Task: estimate the DFT-r2SCAN result for Rh6SiAsP (space group P3m1).
Answer: atomic volume 14.6 Å^3/atom

Task: estimate the DFT-r2SCAN result for ThGdCN (space group P4/mmm).
Answer: atomic volume 17.3 Å^3/atom

Q: What does DFT-r2SCAN give for Ba2Y2Cu13 (space group R-3m)?
A: The atomic volume is 21.2 Å^3/atom.

Q: What does r2SCAN+U give for Tl2MoO6 (space group I-42m)?
A: The atomic volume is 14.0 Å^3/atom.

Q: What does DFT-r2SCAN give for RhMnAs (space group P-62m)?
A: The atomic volume is 15.0 Å^3/atom.
Experimentally, it has a volume of 15.02 Å³/atom (diffraction).

Q: What does DFT-r2SCAN give for RhOs2CeB2 (space group Cmmm)?
A: The atomic volume is 13.4 Å^3/atom.

Q: What does DFT-PBEsol give for TaSBr (space group Imm2)?
A: The atomic volume is 21.6 Å^3/atom.

Task: estimate the DFT-r2SCAN result for Al7Pd2Ti (space group I4/mmm).
Answer: atomic volume 16.5 Å^3/atom

Q: What does r2SCAN+rVV10 give for InPS4 (space group C2/m)?
A: The atomic volume is 22.8 Å^3/atom.
Experimentally, InPS4 (I-4) has a volume of 23.87 Å³/atom (diffraction).

Q: What does r2SCAN+rVV10 give for Th2H(NH2)N2 (space group Cm)?
A: The atomic volume is 12.4 Å^3/atom.

Q: What does DFT-PBE give for Be2Sc2I (space group P-6m2)?
A: The atomic volume is 19.1 Å^3/atom.

Task: estimate the r2SCAN+rVV10 result for TlScO2 (space group Pmmn).
Answer: atomic volume 16.2 Å^3/atom